[PET-OMat-S (machine-learned potential)] Y-Ni-Pd-Al compound YNiPdAl3 (P63/mmc, No. 194): average volume per atom = 17 Å³ per atom
[r2SCAN] AuTlTe2 (I-4m2), -2.25% biaxial strain in the (001) plane: average volume per atom = 30 Å³ per atom
[GFN1-xTB (tight binding)] ordered Ge0.75Si0.25 (P-6m2, No. 187), -3% uniaxial strain along [0001]: average volume per atom = 23 Å³ per atom
[SevenNet-l3i5 (machine-learned potential)] TaLi2PO6 (P4/m, No. 83): average volume per atom = 10 Å³ per atom
[PBE] Ti2V2Si3Ni (Pm, No. 6): average volume per atom = 14 Å³ per atom
[SevenNet-l3i5 (machine-learned potential)] tin dioxide (P42/nmc, No. 137): average volume per atom = 12 Å³ per atom [expt.: SnO2 (P42/mnm): volume = 11.92 Å³/atom (diffraction)]
[GFN1-xTB (tight binding)] Ti-Nb compound Ti9Nb (P-6m2, No. 187), at 10 GPa: average volume per atom = 16 Å³ per atom
[PBE] ZrTaVSi6 (P2), -0.75% uniaxial strain along [010]: average volume per atom = 15 Å³ per atom
[LDA] ordered MoS0.5Se1.5 (P3m1, No. 156), +1.2% uniaxial strain along [0001]: average volume per atom = 19 Å³ per atom
[PBE] ferroelectric LiNbO3 (R3c), +0.5% uniaxial strain along [1-100]: average volume per atom = 11 Å³ per atom [expt.: unstrained LiNbO3 (R3c): volume = 10.62 Å³/atom (293 K, diffraction)]
[PBE+U] CsNb2VO8 (P-3): average volume per atom = 20 Å³ per atom
[PET-OMat-S (machine-learned potential)] Heusler SnAg2Li (Fm-3m, No. 225): average volume per atom = 19 Å³ per atom [expt.: volume = 17.90 Å³/atom (293 K, diffraction)]
[r2SCAN] niobium (Im-3m, No. 229), at 10 GPa: average volume per atom = 17 Å³ per atom [expt.: Nb (Im-3m) at ambient pressure: volume = 18.07 Å³/atom (diffraction)]
[PBEsol] δ-vanadium nitride: average volume per atom = 8 Å³ per atom [expt.: volume = 8.77 Å³/atom (diffraction)]
[PBEsol] TiAlSnLaO6 (F-43m, No. 216), -1.2% uniaxial strain along [001]: average volume per atom = 11 Å³ per atom
[PET-OMat-S (machine-learned potential)] Cr-Fe compound CrFe3 (R-3m, No. 166) (remark: not the ground state): average volume per atom = 11 Å³ per atom
[PBEsol] silver sulfide AgS (C2/c, No. 15), -1.6% biaxial strain in the (001) plane: average volume per atom = 19 Å³ per atom
[PBE+D3] In3GaTe4 (P3m1), -1% biaxial strain in the (0001) plane: average volume per atom = 35 Å³ per atom
[PBEsol] ordered In0.25Al0.5Ga0.25P0.75Sb0.25 (P1, No. 1): average volume per atom = 24 Å³ per atom
[EAM (force field)] bcc Fe (Im-3m), +2.4% uniaxial strain along [001]: average volume per atom = 12 Å³ per atom [expt.: unstrained Fe (Im-3m): volume = 11.84 Å³/atom (diffraction)]
[SevenNet-0 (machine-learned potential)] indium gold oxide InAuO (P4/mmm, No. 123) (remark: doubtful: it relaxed to a cell whose proportions differ from the given one's by over 8%): average volume per atom = 18 Å³ per atom
[PBE] HfSiO4 (R-3m), -0.75% biaxial strain in the (0001) plane: average volume per atom = 23 Å³ per atom [expt.: unstrained HfSiO4 (I41/amd): volume = 10.73 Å³/atom (diffraction)]
[MACE-MPA-0 (machine-learned potential)] HfMoC (Pnma): average volume per atom = 14 Å³ per atom
[MACE-MPA-0 (machine-learned potential)] cadmium tin sulfide CdSn4S5 (I4/mmm, No. 139), +0.75% biaxial strain in the (001) plane: average volume per atom = 26 Å³ per atom
[PBEsol] PdNiSi2 (P21/m), -0.75% biaxial strain in the (001) plane: average volume per atom = 13 Å³ per atom
[PBE] Hf3NbS8 (P-4m2): average volume per atom = 20 Å³ per atom
[r2SCAN] LiMgPtSn (F-43m): average volume per atom = 17 Å³ per atom [expt.: volume = 16.36 Å³/atom (diffraction)]
[PBEsol] CdPbS2O6 (Pm, No. 6): average volume per atom = 13 Å³ per atom
[EAM (force field)] Pd-Fe compound PdFe (C2/m, No. 12): average volume per atom = 13 Å³ per atom
[LDA] Ru-Cu-Al compound RuCuAl (F-43m, No. 216): average volume per atom = 15 Å³ per atom
[PBE+D3(BJ)] SnZrS3Te (P3m1, No. 156), -0.5% biaxial strain in the (0001) plane: average volume per atom = 24 Å³ per atom
[EAM (force field)] Fe-Pt-Ni compound Fe4PtNi3 (Cmmm, No. 65): average volume per atom = 11 Å³ per atom